With r²SCAN, we obtain for MoNbCSi (R3m) (-3.6% biaxial strain in the (11-20) plane) a unit-cell edge length a of 3.086 Å, a lattice parameter c of 18.58 Å, a mass per unit volume of 7.159 g/cc, an average nearest-neighbor distance of 2.208 Å, a shortest C–neighbor distance in the first coordination shell of 2.069 Å and a maximum distance from C to its first-shell neighbors of 2.185 Å.
Calculations on Zn$_2$HgCdS$_4$ (Cm) (-3.6% biaxial strain in the (010) plane) with r²SCAN yield a unit-cell edge length a of 14.37 Å, a cell length b of 4.139 Å, a lattice parameter c of 6.617 Å, a mass per unit volume of 5.439 g/cc, an average nearest-neighbor distance of 2.355 Å and a shortest Hg–neighbor distance in the first coordination shell of 2.490 Å.
With PBE+D3(BJ), we obtain for SbSBr (Pnma) (+0.75% biaxial strain in the (001) plane) a unit-cell edge length a of 8.242 Å, a cell length b of 3.959 Å, a lattice parameter c of 9.651 Å, a mass per unit volume of 4.929 g/cc, an average nearest-neighbor distance of 2.653 Å and a shortest Sb–neighbor distance in the first coordination shell of 2.510 Å. When SbSBr (Pnma) is measured, a = 8.26, b = 3.97, c = 9.79 Å (diffraction, on the paper's own axes). When unstrained SbSBr (Pnma) is measured, the density is 4.94 g/cm³ (298 K, X-ray).
With GGA-PBE, we obtain for wurtzite AlN (P63mc) a unit-cell edge length a of 3.130 Å, a lattice parameter c of 5.018 Å, a mass per unit volume of 3.198 g/cc and an average nearest-neighbor distance of 1.902 Å. Experimentally, AlN (P63mc) has a = 3.11, c = 4.982 Å (fully relaxed) and a density of 3.26 g/cm³ (wurtzite, 300 K).
With GGA-PBE, we obtain for Ni$_2$Co$_4$Mo$_6$B (Fd-3m) a unit-cell edge length a of 10.90 Å.
With r2SCAN+rVV10, we obtain for Cu$_2$CdMgO$_4$ (P4mm) (at 2.5 GPa) a unit-cell edge length a of 3.870 Å, a lattice parameter c of 6.376 Å, a mass per unit volume of 5.700 g/cc, an average nearest-neighbor distance of 1.979 Å, a shortest Mg–neighbor distance in the first coordination shell of 1.935 Å and a maximum distance from Mg to its first-shell neighbors of 1.935 Å.
Calculations on Ge2ScGaS5 (P3m1) (at 2 GPa) with rev-vdW-DF2 yield a unit-cell edge length a of 3.679 Å, a lattice parameter c of 14.74 Å, a mass per unit volume of 4.039 g/cc, an average nearest-neighbor distance of 2.534 Å, a shortest Sc–neighbor distance in the first coordination shell of 2.471 Å and a maximum distance from Sc to its first-shell neighbors of 2.691 Å.
Calculations on NiSc$_3$C$_4$ (Immm) with GGA-PBEsol yield a unit-cell edge length a of 3.420 Å, a cell length b of 4.329 Å, a lattice parameter c of 11.77 Å, a mass per unit volume of 4.604 g/cc and an average nearest-neighbor distance of 1.863 Å. When it is measured, a = 3.411, b = 4.391, c = 11.923 Å (single crystal, single-crystal X-ray diffraction, on the paper's own axes).
With PBE+D3(BJ), we obtain for SnZrHfS$_6$ (P3m1) (-2% biaxial strain in the (0001) plane) a unit-cell edge length a of 3.559 Å, a lattice parameter c of 17.45 Å, a mass per unit volume of 5.041 g/cc, an average nearest-neighbor distance of 2.541 Å, a shortest Zr–neighbor distance in the first coordination shell of 2.541 Å and a maximum distance from Zr to its first-shell neighbors of 2.542 Å.
Calculations on CuAu-ordered AlGaAs$_2$ with LDA yield a unit-cell edge length a of 3.984 Å, a lattice parameter c of 5.622 Å, a mass per unit volume of 4.587 g/cc and an average nearest-neighbor distance of 2.437 Å.
Calculations on Sn$_2$Cu$_3$Ni$_3$ (Amm2) (-0.75% biaxial strain in the (001) plane) with GGA-PBEsol yield a unit-cell edge length a of 4.214 Å, a cell length b of 5.315 Å, a lattice parameter c of 9.260 Å, a mass per unit volume of 9.673 g/cc, an average nearest-neighbor distance of 2.540 Å and a shortest Sn–neighbor distance in the first coordination shell of 2.601 Å.
Calculations on orthorhombic SrSnO3 (Pnma) (+1% uniaxial strain along [010]) with GGA-PBE yield a unit-cell edge length a of 5.799 Å, a cell length b of 8.262 Å, a lattice parameter c of 5.759 Å, a mass per unit volume of 6.122 g/cc, an average nearest-neighbor distance of 2.181 Å and a shortest Sr–neighbor distance in the first coordination shell of 2.522 Å. As measured, SrSnO3 (Pnma) has a = 5.697, b = 8.052, c = 5.699 Å (diffraction, on the paper's own axes). As measured, unstrained SrSnO3 (perovskite, Pnma) has a density of 6.434 g/cm³ (from unit-cell volume).
With GGA-PBEsol, we obtain for CdI2-type PdTe$_2$ (-1% uniaxial strain along [1-100]) a unit-cell edge length a of 4.009 Å, a lattice parameter c of 5.107 Å, a mass per unit volume of 8.391 g/cc, an average nearest-neighbor distance of 2.694 Å, a shortest Pd–neighbor distance in the first coordination shell of 2.694 Å and a maximum distance from Pd to its first-shell neighbors of 2.695 Å. When unstrained PdTe2 (Cd(OH)2 (C6) type, P-3m1) is measured, the density is 8.3 g/cm³ (single crystal, X-ray density). When unstrained PdTe2 (trigonal 1T (CdI2 type), P-3m1) is measured, a = 4.037 Å (single crystal, X-ray diffraction).
With r²SCAN, we obtain for CuZrSi$_2$ (P4/nmm) (-1% biaxial strain in the (001) plane) a unit-cell edge length a of 3.651 Å, a lattice parameter c of 9.192 Å, a mass per unit volume of 5.719 g/cc, an average nearest-neighbor distance of 2.521 Å, a shortest Cu–neighbor distance in the first coordination shell of 2.382 Å and a maximum distance from Cu to its first-shell neighbors of 2.581 Å.
Calculations on SnSiO$_4$ (P2$_1$) (-0.75% uniaxial strain along [001]) with GGA-PBEsol yield a unit-cell edge length a of 5.270 Å, a cell length b of 8.884 Å, a lattice parameter c of 5.254 Å, a mass per unit volume of 3.243 g/cc, an average nearest-neighbor distance of 1.677 Å and a shortest O–neighbor distance in the first coordination shell of 1.615 Å.
With PBE+U, we obtain for VMnO$_3$ (P2$_1$/c) a unit-cell edge length a of 7.596 Å, a cell length b of 5.199 Å, a lattice parameter c of 5.304 Å and a cell angle beta (conventional cell) of 90.30 deg.
Calculations on AlRuLa$_2$O$_6$ (P4/mmm) (at 4 GPa) with GGA-PBEsol yield a unit-cell edge length a of 3.830 Å, a lattice parameter c of 7.645 Å, a mass per unit volume of 7.432 g/cc, an average nearest-neighbor distance of 2.044 Å, a shortest Ru–neighbor distance in the first coordination shell of 1.915 Å and a maximum distance from Ru to its first-shell neighbors of 1.993 Å.
With r2SCAN+D3(BJ), we obtain for Sn$_5$MgO$_6$ (P4mm) a unit-cell edge length a of 3.820 Å, a lattice parameter c of 14.23 Å, a mass per unit volume of 5.709 g/cc, an average nearest-neighbor distance of 2.154 Å, a shortest Sn–neighbor distance in the first coordination shell of 2.199 Å and a maximum distance from Sn to its first-shell neighbors of 2.248 Å.
Calculations on ZnCdS$_2$ (R3m) (-3% biaxial strain in the (0001) plane) with GGA-PBE yield a unit-cell edge length a of 3.884 Å, a lattice parameter c of 20.24 Å, a mass per unit volume of 4.557 g/cc, an average nearest-neighbor distance of 2.385 Å, a shortest S–neighbor distance in the first coordination shell of 2.335 Å and a maximum distance from S to its first-shell neighbors of 2.533 Å.
With GGA-PBEsol, we obtain for Sr2ZnMoO6 (I4/m) a unit-cell edge length a of 5.543 Å, a lattice parameter c of 8.013 Å, a mass per unit volume of 5.836 g/cc and an average nearest-neighbor distance of 2.060 Å. In the lab, it shows a = 5.587, c = 7.986 Å (diffraction).
Calculations on MoLaCsO$_5$ (P4/nmm) (at 3 GPa) with GGA-PBEsol yield a unit-cell edge length a of 5.799 Å, a lattice parameter c of 8.168 Å, a mass per unit volume of 5.414 g/cc, an average nearest-neighbor distance of 2.053 Å, a shortest Mo–neighbor distance in the first coordination shell of 1.753 Å and a maximum distance from Mo to its first-shell neighbors of 1.877 Å.
With GGA-PBEsol, we obtain for 15R-ZnS (R3m) a unit-cell edge length a of 3.787 Å, a lattice parameter c of 46.47 Å, a mass per unit volume of 4.205 g/cc, an average nearest-neighbor distance of 2.320 Å, a shortest Zn–neighbor distance in the first coordination shell of 2.319 Å and a maximum distance from Zn to its first-shell neighbors of 2.325 Å. In the lab, it shows a = 3.82, c = 46.8 Å (15R, hexagonal axes). In the lab, ZnS (phase not stated) shows a density of 4.079 g/cm³ (300 K).
Calculations on trigonal WVS2Te2 (P3m1, no. 156) with PBE+D3(BJ) yield a unit-cell edge length a of 3.326 Å, a lattice parameter c of 12.59 Å, a mass per unit volume of 7.625 g/cc, an average nearest-neighbor distance of 2.489 Å, a shortest V–neighbor distance in the first coordination shell of 2.340 Å and a maximum distance from V to its first-shell neighbors of 2.340 Å.
Calculations on B2 AlRu (Pm-3m) with GGA-PBEsol yield a unit-cell edge length a of 2.976 Å, a mass per unit volume of 8.066 g/cc, an average nearest-neighbor distance of 2.577 Å, a shortest Ru–neighbor distance in the first coordination shell of 2.577 Å and a maximum distance from Ru to its first-shell neighbors of 2.577 Å. Experiment gives AlRu (Pm-3m) a = 2.992 Å (diffraction) and a density of 7.87 g/cm³ (CsCl type (B2), theoretical density).